r2SCAN meta-GGA predicts that TaON (I41md) has a powder d of 26.2 pm/V, a largest d with pump and harmonic polarised alike of 29.8 pm/V and a Miller ratio of 0.142 pm/V. r2SCAN meta-GGA gives disodium hexafluorotitanate (P321, trigonal) a highest phonon frequency of 679 cm-1, a highest longitudinal phonon frequency at gamma of 679 cm-1, a mean phonon frequency of 276 cm-1, a Debye temperature of the mean phonon frequency of 529 K, a widest phonon gap of 106 cm-1 and a zero point energy of 51.3 meV/atom. r2SCAN with spin–orbit coupling predicts that AgPt2Se3 (P-3m1) (remark: The undoped crystal's own electrons and holes change the coefficient by 10 μV/K or more up to 10¹⁹ per cm³ at 300 K, up to 10²⁰ at 600 K and up to 10²¹ at 900 K, and the second set's often at heavier doping and lower temperature too. Those values, of which some even have their sign reversed, hang on the gap, and on giving electrons and holes the same relaxation time. r2SCAN usually makes a gap too narrow. HSE06 gives these bands a gap of 0.55 eV) has a undoped Seebeck coefficient with scattering by density of states (300 K) of -397 μV/K, a undoped Seebeck coefficient with scattering by density of states (600 K) of -233 μV/K and a undoped Seebeck coefficient with scattering by density of states (900 K) of -187 μV/K. r2SCAN meta-GGA gives In1 Pt1 Sc1 (P-62m, hexagonal) a mean on site force constant (Sc) of 80 N/m, a mean on site force constant (Pt) of 116 N/m and a mean on site force constant (In) of 136 N/m. When FeCr2O4 (Fddd) is measured, the band gap is 2.5 eV (single crystal, 10 K, optical conductivity onset from reflectivity). r2SCAN+U predicts that xieite (ferrous chromite) has a calculated least direct gap of 2.18 eV. r2SCAN meta-GGA predicts that Sr 3d core electrons in Cu3 O5 Sr2 (Cmmm, orthorhombic) (reference: strontium, in space group 225) has a binding energy from the valence band top of 131.74 eV, a binding energy shift of -2.46 eV, an initial state part of the shift of -3.81 eV and a screening part of the shift of 1.35 eV. r2SCAN meta-GGA predicts that Ga3 O7 P1 (R3m, rhombohedral) (at a temperature of 300 K) has a lattice thermal conductivity within one 100 nm grain (a) of 4.5 W/(m K), a lattice thermal conductivity within one 100 nm grain (b) of 4.5 W/(m K) and a lattice thermal conductivity within one 100 nm grain (c) of 4.1 W/(m K). r2SCAN meta-GGA predicts that Cr1 Mn2 S1 Se3 (Cm, monoclinic) (at a temperature of 600 K) (remark: metallic, and in good metals electrons carry most of the heat; the lattice part leaves out scattering by electrons, so may be too high) has a lattice thermal conductivity (a) of 0.91 W/(m K), a lattice thermal conductivity (b) of 1.3 W/(m K) and a lattice thermal conductivity (c) of 0.96 W/(m K). r2SCAN meta-GGA predicts that Be1 S5 Zn4 (I-4m2, tetragonal) (remark: signs depend on the cell's orientation) has an ions' part of the Pockels coefficient (r51) of 0.29 pm/V and an ions' part of the Pockels coefficient (r13) of 0.16 pm/V. PBEsol with spin–orbit coupling gives NiPtSi2 (P21/m) a superconducting gap of 0.045 meV, a London penetration depth of 51 nm, a coherence length of 1700 nm, a Sommerfeld coefficient with phonon enhancement of 5.5 mJ/(K² mol of formula units), a states of both spins at Fermi level of 0.42 per eV per atom and a plasma energy of 4.5 eV. r2SCAN+rVV10 gives P2 Se1 (P21/m, monoclinic) a highest phonon frequency of 461 cm-1, a mean phonon frequency of 236 cm-1, a Debye temperature of the mean phonon frequency of 453 K, a widest phonon gap of 13 cm-1, a zero point energy of 43.9 meV/atom and an isochoric specific heat at 298 K of 0.466 J/(g K). r2SCAN meta-GGA predicts that orthorhombic dibarium pyrophosphate has a highest polar longitudinal frequency of 1173 cm-1.